compound, space group, observed, method, remark, result
CeYO2I2, P4mm, -, r²SCAN+rVV10, -, calculated lowest direct bandgap 0.77 eV; bandgap calculated with spin–orbit coupling (SOC) 0.74 eV
CaNb(PO4)2, C2/m, -, DFT-r2SCAN, -, calculated lowest direct bandgap 1.11 eV
Na2H2Se, C2/c, -, DFT-HSE06, -, calculated lowest direct bandgap 4.31 eV; bandgap calculated with spin–orbit coupling (SOC) 4.12 eV
NbAt2Cl2, Immm, -, r²SCAN+rVV10, -, calculated lowest direct bandgap 1.08 eV; bandgap calculated with spin–orbit coupling (SOC) 0.66 eV; calculated smallest direct gap including spin–orbit coupling (SOC) 0.66 eV
FrAg3F6, P1, -, DFT-r2SCAN, -, calculated lowest direct bandgap 0.51 eV; bandgap calculated with spin–orbit coupling (SOC) 0.46 eV
C4H3N3, Pc, -, DFT-HSE06, -, calculated lowest direct bandgap 5.54 eV; bandgap calculated with spin–orbit coupling (SOC) 5.41 eV
Cs2RbMo3F12, R-3m, -, DFT-HSE06, -, calculated lowest direct bandgap 3.42 eV
CaLuF5, C2/c, -, DFT-HSE06, -, calculated lowest direct bandgap 9.39 eV; bandgap calculated with spin–orbit coupling (SOC) 9.36 eV; calculated smallest direct gap including spin–orbit coupling (SOC) 9.36 eV
CoMnAlO4, P4122, -, DFT-HSE06, -, calculated lowest direct bandgap 1.90 eV
hilgardite-type Ca2B5O9Br, -, -, DFT-r2SCAN, -, calculated lowest direct bandgap 5.98 eV
BiSb3Te6, Cm, "BiSb3Te6 (alloy, R-3m): band gap 0.17 eV (FTIR absorption edge)", DFT-HSE06, -, calculated lowest direct bandgap 0.52 eV; bandgap calculated with spin–orbit coupling (SOC) 0.12 eV; calculated smallest direct gap including spin–orbit coupling (SOC) 0.12 eV
Sr2Ti2SbAsOF2, I4mm, -, DFT-r2SCAN, -, calculated lowest direct bandgap 0.30 eV; bandgap calculated with spin–orbit coupling (SOC) 0.09 eV
CsPaO3, Pm-3m, -, DFT-HSE06, -, calculated lowest direct bandgap 4.92 eV; bandgap calculated with spin–orbit coupling (SOC) 4.04 eV; calculated smallest direct gap including spin–orbit coupling (SOC) 4.47 eV
K2SrI2Cl2, I4/mmm, -, DFT-HSE06, -, calculated lowest direct bandgap 4.76 eV; bandgap calculated with spin–orbit coupling (SOC) 4.43 eV; calculated smallest direct gap including spin–orbit coupling (SOC) 4.43 eV
La2TaVN5, P21, -, DFT-HSE06, -, calculated lowest direct bandgap 0.17 eV
ordered Na0.5Li1.5Si3, Pnma, -, DFT-HSE06, -, calculated lowest direct bandgap 0.64 eV; bandgap calculated with spin–orbit coupling (SOC) 0.47 eV
Sr6TeSe3S2, C2/m, -, DFT-HSE06, -, calculated lowest direct bandgap 2.88 eV; bandgap calculated with spin–orbit coupling (SOC) 2.61 eV; calculated smallest direct gap including spin–orbit coupling (SOC) 2.73 eV
SrYAlS4, P21/m, -, DFT-r2SCAN, -, calculated lowest direct bandgap 2.33 eV
NaAuH3, P-1, -, DFT-HSE06, -, calculated lowest direct bandgap 2.71 eV; bandgap calculated with spin–orbit coupling (SOC) 2.42 eV; calculated smallest direct gap including spin–orbit coupling (SOC) 2.55 eV
melilite-type Er2Be2GeO7, -, -, DFT-HSE06, 4f levels left out, calculated lowest direct bandgap 6.31 eV
Rb2TcF6, P-3m1, -, DFT-HSE06, -, calculated lowest direct bandgap 4.50 eV
Rb3AuSe2, R-3c, -, DFT-HSE06, -, calculated lowest direct bandgap 2.98 eV; bandgap calculated with spin–orbit coupling (SOC) 2.84 eV; calculated smallest direct gap including spin–orbit coupling (SOC) 2.84 eV
CoPtIrO6, P-31c, -, DFT-HSE06, -, calculated lowest direct bandgap 0.55 eV
TlSb5S8, Pc, -, DFT-HSE06, -, calculated lowest direct bandgap 2.19 eV; bandgap calculated with spin–orbit coupling (SOC) 2.07 eV; calculated smallest direct gap including spin–orbit coupling (SOC) 2.10 eV